{"formula": "Sb2Te2SeS", "sg": "P-1", "xc": "PBEsol", "bulk modulus [GPa]": 22}
{"formula": "trigonal In2Mg2S2Se3", "sg": "#164", "xc": "r2SCAN+D3(BJ)", "mean electron mass [electron masses]": 0.17}
{"formula": "monoclinic ordered Mo0.75W0.25O3", "sg": "#8", "case": "under biaxial strain of +2.4% in the (001) plane", "xc": "r2SCAN", "remark": "without LO-TO splitting", "top optical phonon [cm⁻¹]": 1022}
{"formula": "monoclinic ordered In0.75Al0.25Sb0.625As0.375", "sg": "#8", "xc": "r2SCAN", "volume [Å³ per atom]": 31.0}
{"formula": "triclinic ThCaIBr5", "sg": "#1", "xc": "rev-vdW-DF2", "mean electron mass [electron masses]": 1.58}
{"formula": "monoclinic ordered Hg0.5Cd0.5S", "sg": "#8", "xc": "r2SCAN+rVV10", "energy of formation [eV per atom]": -0.54}
{"formula": "tetragonal VPb2O4", "sg": "#139", "xc": "rMS-RPBEl", "volume [Å³ per atom]": 13.9}
{"formula": "tetragonal NiPtCo2Si2", "sg": "#115", "xc": "HSE06", "calculated band gap [eV]": 0.00}
{"formula": "tetragonal AlRuY2", "sg": "#123", "xc": "r2SCAN", "volume [Å³ per atom]": 21.7}
{"formula": "rhombohedral GeBi2SeTe3", "sg": "#160", "xc": "HSE06", "remark": "doubtful", "calculated smallest direct gap [eV]": 0.278}
{"formula": "rhombohedral perovskite CuLaO3", "case": "+1.2% uniaxial deformation along [11-20]", "xc": "r2SCAN", "lattice constant a [Å]": 5.454, "density [g/cm³]": 7.241, "mean distance to the nearest neighbour [Å]": 2.048, "shortest distance from La to its first shell of neighbours [Å]": 2.456, "mean transverse strain [%]": -0.442, "experiment": "unstrained CuLaO3 (R-3c): a = 5.499, c = 13.217 Å (diffraction)"}
{"formula": "monoclinic ordered TaGe0.5Si1.5", "sg": "#8", "xc": "r2SCAN", "mean distance from the Ta site to its 10 nearest neighbours [Å]": 2.713}
{"formula": "monoclinic SnPb2Ba3S6", "sg": "#5", "xc": "HSE06", "highest zone-centre vibration of the computed cell [cm⁻¹]": 239.6, "energy of mixing from Ba5SnS6 and Pb5SnS6 in the C2/m structure [meV/atom]": -0.883}
{"formula": "Ba4YLu3O10", "sg": "C2", "xc": "HSE06", "calculated band gap [eV]": 4.02}
{"formula": "hexagonal MoTiSe4", "sg": "#187", "xc": "HSE06", "remark": "doubtful: it includes the strain energy of another functional's geometry", "energy of formation [eV per atom]": -0.93}
{"formula": "orthorhombic MoTa2", "sg": "#63", "xc": "PBEsol", "density of states within about 0.2 eV of the Fermi level [states/eV per atom]": 0.817}
{"formula": "tetragonal GeP", "sg": "I4mm", "xc": "LDA", "volume [Å³ per atom]": 17.2, "experiment": "GeP (C2/m): volume = 20.75 Å³/atom (90 K, diffraction)"}
{"formula": "tetragonal Fe2LaC2", "sg": "#139", "xc": "PBEsol+DMFT", "largest lasting moment of a d shell in the paramagnet [μB]": 0.192, "largest instantaneous moment of a d shell [μB]": 1.712, "mass enhancement of the quasiparticles": 1.247}
{"formula": "orthorhombic Al2InAs3", "sg": "#44", "case": "under biaxial strain of -3.6% in the (001) plane", "xc": "GFN1-xTB (tight binding)", "remark": "without LO-TO splitting", "top optical phonon [cm⁻¹]": 398}
{"formula": "cubic GaRh2V", "sg": "#225", "xc": "r2SCAN", "energy of formation [eV per atom]": -0.58}
{"formula": "SnGe6S3Te4", "sg": "Cm", "xc": "PET-MAD-S 1.6 (machine-learned potential)", "remark": "doubtful: it relaxed to a cell whose proportions differ from the given one's by over 8%", "bulk modulus [GPa]": 19}
{"formula": "monoclinic ordered PbCdS0.5Se1.5", "sg": "#6", "xc": "rev-vdW-DF2", "bulk modulus [GPa]": 55}
{"formula": "tetragonal AlPdRh2", "sg": "#139", "case": "in the Rh2PdSn lattice", "xc": "HSE06", "calculated band gap [eV]": 0.00}
{"formula": "rhombohedral PbB2GeO6", "sg": "#148", "case": "in the CaB2GeO6 lattice", "xc": "HSE06", "remark": "without LO-TO splitting", "top optical phonon [cm⁻¹]": 1337}